Computed values

Lu$_{4}$PdGe$_{8}$ [Pmm2], pressurized to 2.5 GPa by PBE -> density of states within about 0.4 eV of the Fermi level 0.355 states/eV per atom
LuMo$_{3}$Fe$_{5}$Ni$_{4}$ [Cm] by PBE -> largest spin moment on one atom 2.240 μB
SrZnRuO$_{4}$ [I4mm] by optB86b-vdW -> density of states within about 0.2 eV of the Fermi level 0.471 states/eV per atom
Hf3TiN4 [I4/mmm], +2.4% biaxial strain in the (001) plane, other dimensions held by optB88-vdW -> density of states within about 0.2 eV of the Fermi level 0.381 states/eV per atom
In$_{2}$AsSb [P-4m2], ε$_{biax}$ = -1.5% in the (100) plane by r2SCAN -> volume 31.2 Å³/atom
Ce2CoAgIn [Pmc2_1], -2% biaxial strain in the (100) plane by PBE -> density of states within about 0.2 eV of the Fermi level 1.823 states/eV per atom, energy relative to the unstrained cell 4.961 meV/atom, mean in-plane stress, positive in tension -1.663 GPa
MnZnO$_{2}$ [I4$_{1}$/amd] by MACE-MPA-0 (machine-learned potential) -> elastic constant C44 79.86 GPa
W$_{3}$MoO$_{12}$ [I4mm], ε$_{biax}$ = -1.5% in the (100) plane by PBEsol -> energy relative to the unstrained cell 10.21 meV/atom, mean in-plane stress, positive in tension -7.759 GPa
Cu$_{6}$AlGe [Pmm2], ε$_{biax}$ = +2% in the (100) plane by PBE+D3 -> density of states within about 0.2 eV of the Fermi level 0.275 states/eV per atom
Ba$_{2}$ZrPbO$_{6}$ [P4/mmm] by PBE -> density 7.052 g/cm³, mean distance to the nearest neighbour 2.296 Å, lattice constant a 6.053 Å, lattice constant c 4.300 Å, mean distance from the Pb site to its 6 nearest neighbours 2.176 Å
magnesium sulphide [P6$_{3}$mc] by GW (G0W0@PBEsol) -> calculated smallest direct gap 5.009 eV
NiAs-type manganese(II) selenide, (0001) plane strained biaxially by +3%, remaining dimensions unchanged by PBE -> mean distance to the nearest neighbour 2.726 Å, shortest distance from Se to its first shell of neighbours 2.726 Å, longest distance from Se to its first shell of neighbours 2.726 Å
Ge$_{3}$Si$_{11}$ [R3m] by GFN1-xTB (tight binding) -> electron effective mass 0.34 m_e
In2Ga2Al3P7 [I-4m2] by PBEsol -> calculated smallest direct gap 1.468 eV
Mn2SnS4 [Cmmm], +2.4% biaxial strain in the (001) plane by PBEsol -> magnetic moment 0.00 μB/atom
Ba$_{3}$Cd$_{3}$SiGe$_{2}$ [R32] by PBE -> volume 31.1 Å³/atom
Zn$_{4}$SnSiO$_{8}$ [I-4] by SevenNet-0 (machine-learned potential) -> elastic constant C44 41.27 GPa, Poisson's ratio (Hill average) 0.372, longitudinal speed of sound in a polycrystal 5.571 km/s, transverse speed of sound in a polycrystal 2.514 km/s, elastic Debye temperature 359.6 K
aluminum antimonide, +0.5% [111] uniaxial strain by PBEsol (remark: doubtful: the k-points may have missed a band edge, or a crossing of bands) -> electron effective mass 0.34 m_e [measured: unstrained AlSb (F-43m): electron mass = 0.39 m_e (300 K)]
aluminium niobate [P2$_{1}$] by r2SCAN (remark: doubtful) -> electron effective mass 2.57 m_e
WHfTe$_{4}$, two-dimensional crystal by LDA -> work function 4.80 eV
MgZnO$_{2}$ [P3m1], ε$_{biax}$ = +1.5% in the (0001) plane by LDA -> strain normal to the (0001) plane -2.042 %
Al$_{3}$B$_{5}$N$_{8}$ [P3m1] by PBE+D4 -> density of states within about 0.4 eV of the Fermi level 0.178 states/eV per atom
In$_{3}$Pb$_{2}$Se$_{2}$ [R-3m] by MACE-MPA-0 (machine-learned potential) (remark: doubtful: it relaxed to a cell whose proportions differ from the given one's by over 8%) -> elastic constant C11 28.24 GPa, elastic constant C12 30.01 GPa, elastic constant C13 37.28 GPa, elastic constant C33 60.46 GPa, elastic constant C44 8.67 GPa
In$_{3}$PAs$_{2}$ [P3m1] by GFN1-xTB (tight binding) -> volume 27.5 Å³/atom
VRuO$_{3}$ [R3c] by WC -> magnetic moment 0.20 μB/atom
ZnSn$_{3}$O$_{4}$ [P4mm], pressurized to 3 GPa by PBE+D3(BJ) -> change in volume -7.825 %
CuPt-ordered Ga$_{2}$PAs [R3m], +2% [11-20] uniaxial strain by r2SCAN -> calculated band gap 1.06 eV [measured: unstrained Ga2PAs (alloy, F-43m): band gap = 2.0 eV (300 K)]
MgZnSe2 [P3m1] by revPBE -> formation energy -0.95 eV/atom
rock salt magnesium selenide by SevenNet-0 (machine-learned potential) -> volume 20.9 Å³/atom
InGaS$_{2}$ [P-3m1] by PBE+D3(BJ) -> lowest optical phonon at the zone centre (negative if imaginary) 21.67 cm⁻¹
InAl$_{3}$O$_{6}$ [R3] by SCAN -> hole mass (harmonic mean over directions) 2.097 m_e
GeCr$_{4}$O$_{7}$ [P6$_{3}$] by r2SCAN -> largest spin moment on one atom 3.420 μB